DFT results

Task: estimate the r2SCAN+rVV10 result for Sr7PbBi2O2 [I4/mmm] (no spin).
Answer: E_f -1.72 eV per atom

Task: estimate the hybrid DFT (HSE06) result for Al3SiCN3 [Pm].
Answer: E_f -1.16 eV per atom

Task: estimate the r2SCAN+rVV10 result for Cl3 Ir1 La3 [I4_132].
Answer: E_f -1.97 eV per atom

Q: What does DFT (r2SCAN) give for Mg3Ga2O6 [Pmc21]?
A: The E_f is -2.52 eV per atom.

Task: estimate the DFT (r2SCAN) result for Ge1 Pd1 Y2 [P2_1/m].
Answer: E_f -0.98 eV per atom

Q: What does DFT (r2SCAN) give for O5 Y2 Zr1 [C2/c]?
A: The E_f is -3.77 eV per atom.

Q: What does DFT-PBEsol give for ordered Ta0.375Nb0.625 [P4/mmm]?
A: The E_f is 0.00 eV per atom.

Q: What does DFT (r2SCAN) give for Ga3 Mg1 Ti5 [P6_3/mcm]?
A: The E_f is -0.41 eV per atom.

Q: What does DFT (r2SCAN) give for Al1 Ge3 Pt4 [Pm]?
A: The E_f is -0.63 eV per atom.

Q: What does r2SCAN+rVV10 give for cobalt phosphoselenide (CoPSe) [Pbca]?
A: The E_f is -0.51 eV per atom.

Task: estimate the DFT (r2SCAN) result for Pt2MnAl [I4/mmm].
Answer: E_f -0.91 eV per atom

Q: What does r2SCAN+rVV10 give for Ga2 Se2 Sr1 Te2 [Cccm]?
A: The E_f is -1.03 eV per atom.

Task: estimate the DFT (r2SCAN) result for Pd3 Rh3 Ta2 [Pmmm].
Answer: E_f -0.54 eV per atom

Task: estimate the DFT (r2SCAN) result for Ga5 Ti2 [P4/mbm].
Answer: E_f -0.41 eV per atom

Task: estimate the r2SCAN+rVV10 result for Ba1 P2 Sr1 Zn1 [Cmc2_1].
Answer: E_f -1.08 eV per atom

Q: What does r2SCAN+rVV10 give for Al1 Pt6 Sr2 [C2/m]?
A: The E_f is -0.77 eV per atom.

Task: estimate the DFT (r2SCAN) result for B8 Rh18 Si1 Zn10 [P4/mbm].
Answer: E_f -0.50 eV per atom

Q: What does r2SCANh give for Zn7BeTi8N16 [P1]?
A: The E_f is -1.13 eV per atom.

Q: What does DFT (r2SCAN) give for Pt4Cu [I4/m]?
A: The E_f is -0.09 eV per atom.

Q: What does r2SCAN+rVV10 give for O10 Sn2 Ti3 [P4_2/mnm]?
A: The E_f is -2.77 eV per atom.

Q: What does DFT (r2SCAN) give for In4Te3 [Pnnm]?
A: The E_f is -0.40 eV per atom.
Experiment gives it a formation enthalpy of -235.5 kJ/mol (powder, 298.15 K, bomb calorimetry of the reaction with Te to InTe).

Q: What does DFT-PBEsol give for Al1 Ta8 [I4/mmm]?
A: The E_f is -0.03 eV per atom.

Task: estimate the DFT (r2SCAN) result for Ge3 Ni1 Zr3 [C2/m].
Answer: E_f -0.86 eV per atom

Task: estimate the r2SCAN+rVV10 result for ordered Mg0.75Zn0.25Te [P-43m].
Answer: E_f -0.89 eV per atom

Q: What does DFT (r2SCAN) give for ordered PbHf0.4Ti0.6O3 [Pmm2]?
A: The E_f is -2.62 eV per atom.

Task: estimate the DFT (r2SCAN) result for B2 Mo1 Ni1 [Pnma].
Answer: E_f -0.42 eV per atom

Q: What does DFT (r2SCAN) give for Sr2GaO4 [I4/mmm]?
A: The E_f is -2.45 eV per atom.

Q: What does DFT (r2SCAN) give for Al15 C8 W1 [P3m1]?
A: The E_f is 0.06 eV per atom.

Q: What does r2SCAN+rVV10 give for Ba [Im-3m] (no spin)?
A: The E_f is 0.00 eV per atom.

Q: What does DFT (r2SCAN) give for B2 ScCo (NSP calculation)?
A: The E_f is -0.22 eV per atom.

Q: What does r2SCAN+rVV10 give for Nb4CuSi [P4/mcc]?
A: The E_f is -0.29 eV per atom.

Task: estimate the hybrid DFT (HSE06) result for Zn2AuBS4 [I-42m].
Answer: E_f -0.58 eV per atom